DFT results

| Formula | Symmetry | Case | Functional | Remark | Result | expt. |
|---|---|---|---|---|---|---|
| C3H9ClSi | P21/m | - | r2SCAN+D3(BJ) | - | volume 10.8 Å³ per atom | volume 11.72 Å³/atom (157 K, diffraction) |
| Ni2GeS4 | #227 | - | optB88-vdW | - | density of states within about 0.4 eV of the Fermi level 0.697 states/eV per atom | - |
| RuSr2Se4 | #139 | - | LDA | - | volume 25.0 Å³ per atom | - |
| Cd2SbPO6 | Cmcm | - | r2SCAN | - | volume 14.5 Å³ per atom | - |
| RhAuGeS4 | #74 | (100) in-plane biaxial strain of -0.75% | HSE06 | - | lattice constant a 7.198 Å; lattice constant b 7.159 Å; lattice constant c 9.889 Å; density 6.527 g/cm³; mean distance to the nearest neighbour 2.365 Å; shortest distance from Au to its first shell of neighbours 2.403 Å | - |
| PdCu6Ge | P-6m2 | - | PBEsol | - | energy of formation -0.08 eV per atom | - |
| C6H14N4O4S2 | #2 | 0.5 GPa | r2SCAN+D3(BJ) | - | calculated smallest direct gap 2.735 eV | - |
| Al4Fe5Mn | #123 | - | PBEsol | doubtful | volume 11.3 Å³ per atom | - |
| Ag3NiCo2 | #156 | under biaxial strain of +2% in the (0001) plane, other dimensions fixed | OFR2 | - | density of states within about 0.2 eV of the Fermi level 0.885 states/eV per atom; spin polarisation near the Fermi level -64.66 %; largest spin moment on one atom 1.893 μB | - |
| CrAs2 | #187 | - | r2SCAN | - | volume 17.1 Å³ per atom | - |
| Ga2GeTe | #39 | - | PBEsol | - | volume 26.5 Å³ per atom | - |
| SnAg2Au2 | #15 | - | HSE06 | - | density of states within about 0.2 eV of the Fermi level 0.246 states/eV per atom | - |
| Bi2S3 | #114 | - | r2SCAN | - | volume 30.0 Å³ per atom | Bi2S3 (Pnma): volume 25.11 Å³/atom (diffraction) |
| full-Heusler AlFeCo2 | - | (110) in-plane biaxial strain of +2.4% | WC | - | density of states within about 0.2 eV of the Fermi level 0.268 states/eV per atom; mean Fermi velocity 6.183 10⁵ m/s; spin polarisation near the Fermi level 64.05 %; largest spin moment on one atom 2.717 μB; magnetocrystalline anisotropy (positive for an easy axis) -0.019 meV/atom; magnetocrystalline anisotropy per volume (positive for an easy axis) -0.260 MJ/m³ | CoFe0.5Al0.5 (Pm-3m): ordered moment 2.68 μB (film, 10 nm, for Fe, 300 K, XMCD sum rules) |
| Ni6PdIr2Fe3 | #25 | - | SevenNet-l3i5 (machine-learned potential) | - | volume 12.2 Å³ per atom | - |
| ZrAg2Cs2Se4 | #1 | - | PBEsol | - | energy relative to the C222 order with 100% unlike pairs 121.5 meV/atom | - |
| La2FeIr4Sn3 | P-4m2 | on the lattice of La2FeIr4Ge3 | HSE06 | - | net moment 0.29 μB per atom | - |
| InBAs2 | P3m1 | - | PBEsol | - | volume 20.2 Å³ per atom | - |
| AgCu2Zn | #123 | - | HSE06 | - | energy of formation -0.02 eV per atom | - |
| V2ZnCaO7 | #5 | - | r2SCANh | - | calculated band gap 4.12 eV | - |
| LaRbS2 | #166 | - | M11 | - | calculated smallest direct gap 8.259 eV | - |
| C14H22Cl2Cu2N4O2 | #2 | 2 GPa | HSE06+D3(BJ) | - | calculated band gap 1.46 eV | - |
| Cu3Ta2 | #139 | - | revTPSS | - | density of states within about 0.2 eV of the Fermi level 0.837 states/eV per atom | - |
| elpasolite CoKCs2F6 | - | - | LDA (VWN) | - | net moment 0.40 μB per atom | - |